DFT results

LDA gives the (11-20) ordered Hg0.8Zn0.2S surface in R3m (4.2 Å thick) an ionisation energy of 5.88 eV.

HSE06@PBE gives the (10-10) wurtzite zinc oxide surface in P6_3mc (11.4 Å thick) an ionisation energy of 7.35 eV. As measured, the (10-10) surface of ZnO (P63mc) has an ionisation energy of 7.82 eV ((10-10) face).

r²SCAN+D3(BJ) predicts that a nanosheet of bismuth tellurochloride in P6_3mc (N = 3 layers) (remark: doubtful) has an ionisation energy of 7.09 eV.

RPBE gives the (100) InSc2YN4 surface in I-4m2 (11.5 Å thick) an ionisation energy of 3.29 eV.

r²SCAN predicts that the (110) surface of SnGe in F-43m (4.3 Å film, hydrogen-capped) has an ionisation energy of 5.04 eV.

GGA-PBE predicts that the (010) Al6P4SbAs surface in Cm (11.9 Å thick) has an ionisation energy of 4.98 eV.

r²SCAN predicts that the (11-20) ordered In0.4Ga0.2Al0.4P surface in R3m (6.0 Å thick) has an ionisation energy of 5.67 eV.

optB88-vdW gives the (11-20) AlInO3 surface in R3c (10.3 Å thick) an ionisation energy of 6.86 eV.